Simulation summary

| compound | symmetry | lab value | method | remark | calculated electronic band gap [eV] |
|---|---|---|---|---|---|
| orthorhombic HoRhO₃ | - | - | HSE06 hybrid DFT | 4f levels left out | 2.70 |
| Li₄Mg₃Bi | Im-3m, no. 229 | - | r2SCAN+rVV10 | - | 0.00 |
| R-Nb₂O₅ | - | Nb2O5 (phase not stated): band gap = 3.4 eV (approximate) | r2SCAN0 | - | 4.92 |
| CdAl₂Se₄ | Fd-3m, no. 227 | CdAl2Se4 (I-4): band gap = 3.07 eV (single crystal, 85 K, transmittance and reflectance) | HSE06 hybrid DFT | - | 2.41 |
| HgNb2O6 | Pbcn | - | HSE06 hybrid DFT | - | 2.96 |
| wurtzite GaN | - | band gap = 3.4 eV (bulk) | an optimally tuned hybrid with spin-orbit coupling | - | 3.54 |
| olivine Mg₂SiO₄ | - | band gap = 7.8 eV (forsterite) | HSE06 hybrid DFT | - | 6.73 |
| SrTa₂Os₂ | I4/mmm, no. 139 | - | r2SCAN meta-GGA | - | 0.00 |
| 2H delafossite CuAlO₂ | - | - | DD-r2SCANH with spin-orbit coupling | - | 3.96 |
| Cs4P2Se9 | C2/c | - | r2SCAN+rVV10 | - | 1.82 |
| chalcopyrite-type ZnSiP₂ | - | band gap = 2.05 eV (chalcopyrite, single crystal, 298 K, approximate value) | r2SCAN meta-GGA | - | 1.55 |
| Ta₂Ni₃S₈ | Pbam, no. 55 | - | HSE06 hybrid DFT | - | 1.09 |